Task: estimate the r2SCAN+D3(BJ) result for a (11-20) slab of ordered In0.5Ga0.5P0.5As0.5 (space group R3m, No. 160) (film 8.3 angstroms in thickness).
Answer: ionization potential 5.35 eV

Q: What does PBE+D3(BJ) give for an ultrathin sheet of Ga6Se5S (remark: doubtful)?
A: The ionization potential is 5.62 eV.

Task: estimate the PBE result for a (110) slab of NaCl-type barium sulfide (film 9.1 angstroms in thickness).
Answer: ionization potential 3.92 eV
In experiments on BaS (cubic, Fm-3m), the ionisation energy is 4.9 eV (298 K, photoelectric threshold).

Q: What does LDA give for a sheet of GaS (space group P63mc) (2 layers)?
A: The ionization potential is 5.91 eV.
Experiment gives GaS (P63/mmc) an ionisation energy of 6.5 eV (ultraviolet photoemission in ultrahigh vacuum).

Task: estimate the r2SCAN result for an ultrathin sheet of HfSTe (space group P63mc, No. 186) (4-layer) (remark: doubtful).
Answer: ionization potential 5.45 eV

Q: What does PBEsol give for a (110) slab of γ-copper(I) iodide (space group F-43m, No. 216) (film 6.3 angstroms in thickness)?
A: The ionization potential is 4.87 eV.
When CuI (F-43m) is measured, the ionisation energy is 5.2 eV.

Task: estimate the RPBE+D3 result for a thin (010)-oriented layer of ZnHg2Te3 (film thickness ~13 Å, {110}-oriented with respect to the parent cubic axes, S in place of the outermost Te).
Answer: ionization potential 4.92 eV

Task: estimate the r2SCAN result for a (010) slab of ordered In0.25Al0.75N (space group Cm, No. 8) (film 8.0 angstroms in thickness).
Answer: ionization potential 5.62 eV

Q: What does PBE+D4 give for a (100) slab of InLuO3 (space group C2/m, No. 12) (film 5.8 angstroms in thickness)?
A: The ionization potential is 5.97 eV.

Q: What does LDA give for a thin (0001)-oriented layer of lutetium oxide (approximately 12 Å thick)?
A: The ionization potential is 6.88 eV.

Q: What does vdW-DF-C09 give for a (100) slab of Pb3SnSe2Te2 (space group C2/m, No. 12) (film 7.2 angstroms in thickness)?
A: The ionization potential is 3.96 eV.

Q: What does PBE give for a (110) slab of anatase-type zirconia (film 4.2 angstroms in thickness)?
A: The ionization potential is 5.16 eV.

Task: estimate the r2SCAN result for the (001) surface of alpha-cristobalite-like CO2 (space group P41212) (4.2 Å film).
Answer: ionization potential 9.66 eV

Q: What does r2SCAN give for the (110) surface of SiSe2 (space group I-42d) (6.0 Å film)?
A: The ionization potential is 6.42 eV.

Q: What does PBE give for the (11-20) surface of GaAlSb2 (space group P3m1) (6.6 Å film)?
A: The ionization potential is 4.98 eV.

Task: estimate the PBE+D3 result for a sheet of SiS2 (space group P21/c) (2 layers).
Answer: ionization potential 6.18 eV

Q: What does HSE06 give for the (11-20) surface of Al2PAs (space group R3m) (9.9 Å film)?
A: The ionization potential is 5.96 eV.

Task: estimate the PBEsol result for a (11-20) slab of ordered KCl0.8Br0.2 (space group R-3m, No. 166) (film 9.1 angstroms in thickness).
Answer: ionization potential 5.63 eV

Q: What does HSE06@PBE give for the (0001) surface of alpha-Ga2O3 (space group R-3c) (6.7 Å film)?
A: The ionization potential is 8.50 eV.

Task: estimate the PBE result for a (110) slab of ordered Hf0.5Zr0.5O2 (space group I41/a, No. 88) (film 3.6 angstroms in thickness).
Answer: ionization potential 6.17 eV

Task: estimate the PBEsol result for a (0001) slab of ilmenite-type lithium tantalate (film 14.5 angstroms in thickness).
Answer: ionization potential 6.76 eV

Task: estimate the HSE06 result for the (110) surface of chalcopyrite AgAlS2 (space group I-42d) (9.9 Å film).
Answer: ionization potential 6.78 eV

Task: estimate the HSE06@PBE result for the (11-20) surface of PbCdSTe (space group R3m) (4.3 Å film).
Answer: ionization potential 5.74 eV

Q: What does B3LYP give for a (100) slab of TiCs2BrICl4 (space group I4mm, No. 107) (film 7.4 angstroms in thickness)?
A: The ionization potential is 7.09 eV.

Task: estimate the PBEsol result for an ultrathin sheet of ordered GeS1.4Se0.6 (remark: doubtful).
Answer: ionization potential 5.77 eV

Task: estimate the PBE result for the (11-20) surface of SnGe4SeTe4 (space group R3m) (4.2 Å film).
Answer: ionization potential 4.49 eV

Q: What does PBEsol give for a (010) slab of ordered CuIn0.5Al0.5O2 (space group C2/m, No. 12) (film 6.1 angstroms in thickness)?
A: The ionization potential is 4.79 eV.

Q: What does PBEsol+D3(BJ) give for a (11-20) slab of ordered Sn0.25Ge0.75 (space group P3m1, No. 156) (8.3 Å slab, dangling bonds saturated with H)?
A: The ionization potential is 4.62 eV.

Task: estimate the PW91 result for a (11-20) slab of AlBN2 (space group R3m, No. 160) (film 8.5 angstroms in thickness).
Answer: ionization potential 5.02 eV

Q: What does PBEsol give for a (010) slab of marcasite-type iron diselenide (space group Pnnm, No. 58) (film 17.4 angstroms in thickness) (remark: doubtful)?
A: The ionization potential is 4.90 eV.

Q: What does PBEsol give for a (010) slab of ordered Mg0.5Zn0.5O (space group C2/m, No. 12) (film 6.0 angstroms in thickness)?
A: The ionization potential is 4.94 eV.

Task: estimate the AM05 result for the (110) surface of diamond-cubic Ge (space group Fd-3m) (10.2 Å film, hydrogen-capped).
Answer: ionization potential 4.26 eV